Simulation summary

Compound & Space group & System & Theory & Remark & Result & experiment \\
\hline
CaPtP (112̄0) & P6₃/mmc, no. 194 & film thickness 8.0 Å & DFT-r2SCAN & - & E_vac − E_F 3.91 eV & - \\
Mg4La2PtLi & Pm & - & DFT-PBEsol & - & density of states N(E) averaged over approximately E_F ± 0.4 eV 0.667 states/eV per atom & - \\
ordered GeSe₀.₅Te₀.₅ (010) & Cm, no. 8 & film thickness 4.0 Å & vdW-DF3-opt2 & doubtful: it includes the strain energy of another functional's geometry & surface energy γ 0.36 J/m² & - \\
CsNa₂F₃ (010) & Immm, no. 71 & film thickness 11.4 Å & WC & - & calculated VBM–CBM gap 4.99 eV & - \\
trichromium dicarbide (Cr₃C₂) & Cmcm, no. 63 & Sb substituting for Cr (Sb_{Cr}) (site 1 of 2), substitution level 1/18 & DFT-PBEsol & - & density of states N(E) averaged over approximately E_F ± 0.4 eV 0.771 states/eV per atom & - \\
ordered Si₀.₅Ge₀.₅ & P2₁/m, no. 11 & - & DFT-HSE06 & - & length of lattice vector a 6.799 Å; lattice parameter b 3.928 Å; length of lattice vector c 9.621 Å; ρ 3.905 g/cm^3; mean nearest-neighbour (NN) spacing 2.388 Å; conventional unit cell angle β 90.02 degrees & - \\
LaScAgGa & - & (110) film, around 13 angstroms thick, outermost gallium swapped out for indium & DFT-HSE06 & - & calculated VBM–CBM gap 0.00 eV & - \\
Ni₃In₄ (001) & C2/m, no. 12 & film thickness 4.9 Å & MACE-MPA-0 (machine-learned potential) & - & surface energy γ 0.86 J/m² & - \\
WAu (110) & Pm3̄m, no. 221 & film thickness 18.1 Å & DFT-r2SCAN & - & surface energy γ -0.71 J/m² & - \\
bismuth triselenide (Bi₂Se₃) & P2₁/m, no. 11 & neutral Se antisite on the Bi site (Se_{Bi}) (site 2 of 2), 40-atom host supercell, Se-rich regime & DFT-r2SCAN & - & formation enthalpy 1.12 eV & - \\
ScZr2Ni2 & P4/mbm & (100) surface, 3.6 Å film & HSE12s & - & calculated VBM–CBM gap 0.00 eV & - \\
Ti₃Cu₄Ge₂ (101̄0) & P6̄2m, no. 189 & film thickness 21.2 Å & DFT-PBEsol & - & density of states N(E) averaged over approximately E_F ± 0.2 eV 0.574 states/eV per atom & - \\
TlHgInBr₃Cl₃ & P1, no. 1 & - & LAK & doubtful: it includes the strain energy of another functional's geometry & enthalpy of mixing ΔH_mix from the P312 end members TlHgInCl₆ and TlHgInBr₆ -9.468 meV per atom & - \\
CeAgCd₂ (110) & Fm3̄m, no. 225 & film thickness 5.0 Å & HISS & - & calculated VBM–CBM gap 0.00 eV & - \\
CuGaSn₂O₆ & R3, no. 146 & - & DFT-PBEsol & - & heat of formation -1.48 eV/atom & - \\
Y₅Ge₃O & P6₃/mcm, no. 193 & Cl substituting for O (Cl_{O}), substitution level 1/4 & r²SCAN+rVV10 & - & density of states N(E) averaged over approximately E_F ± 0.4 eV 0.455 states/eV per atom & - \\
Mo2GaC MAX phase & P63/mmc & In substituting for Mo, 1 in 16 & DFT-PBEsol & - & energy of substitution 2.64 eV & - \\
LaCo2P2 & P4/nmm & - & r²SCAN+rVV10 & - & magnetization M 0.17 μB/atom & LaCo2P2 (I4/mmm): net moment 0.184 μB/atom (at 2 K, from Arrott plots of the magnetisation, on a single crystal) \\
TiRu₂Si (110) & Fm3̄m, no. 225 & film thickness 18.9 Å & optB88-vdW & - & E_vac − E_F 4.60 eV & - \\
ScIn₃S₆ (010) & P2₁/m, no. 11 & film thickness 5.7 Å & DFT (LDA) & - & conduction band minimum below the vacuum level 5.44 eV & - \\
Sr₂MnO₃Cl (100) & P4/nmm, no. 129 & film thickness 3.9 Å & DFT-r2SCAN & - & IP 4.16 eV & - \\
MgTi₅N₆ & C2/m, no. 12 & Bi substituting for Ti (Bi_{Ti}) (site 1 of 3), substitution level 1/15 & DFT-PBEsol & - & energy of substitution 9.06 eV & - \\
PH₄I & P4/nmm, no. 129 & Si substituting for P (Si_{P}), substitution level 1/8 & v2-sregTM & - & calculated max. energy gap near E_F 4.002 eV; calculated occupied-unoccupied gap 0.000 eV & - \\
ordered In₀.₂₅Ga₀.₇₅Se₀.₇₅S₀.₂₅ & R3m, no. 160 & Al substituting for Ga (Al_{Ga}) (next to 1 Ga and 3 S), substitution level 1/12 & HSE06+D3(BJ) & doubtful: it includes the strain energy of another functional's geometry & energy of substitution -0.46 eV & - \\
Sc₄PtCu₂Al & R3̄m, no. 166 & Ag substituting for Cu (Ag_{Cu}), substitution level 1/8 & DFT-PBEsol & - & energy of substitution -0.05 eV & - \\
TiIr₂In & I4/mmm, no. 139 & neutral N interstitial defect (Nᵢ), 32-atom simulation cell & DFT-r2SCAN & - & density of states N(E) averaged over approximately E_F ± 0.4 eV 0.325 states/eV per atom & - \\
Pt & Fm-3m & - & WC & - & density of states N(E) averaged over approximately E_F ± 0.4 eV 1.537 states/eV per atom & - \\
Y₃ZnAl₂ (101̄0) & P3̄m1, no. 164 & film thickness 4.4 Å & LDA (VWN) & - & density of states N(E) averaged over approximately E_F ± 0.2 eV 0.916 states/eV per atom & - \\
Ga₅AlAs₅Sb & Pm, no. 6 & Pb substituting for Al (Pb_{Al}), substitution level 1/4 & DFT-HSE06 & - & calculated max. energy gap near E_F 0.499 eV; calculated occupied-unoccupied gap 0.000 eV & - \\
MgCdZn4S2Se4 & P1 & - & DFT-PBEsol & - & heat of formation -0.78 eV/atom & - \\
ScTiIr (100) & Pnma, no. 62 & film thickness 9.7 Å & HSE12s & - & E_vac − E_F 2.92 eV & - \\
plutonium (Pu) & Fddd, no. 70 & (010) facet, film thickness 6.9 Å & DFT-r2SCAN & - & density of states N(E) averaged over approximately E_F ± 0.2 eV 2.732 states/eV per atom & - \\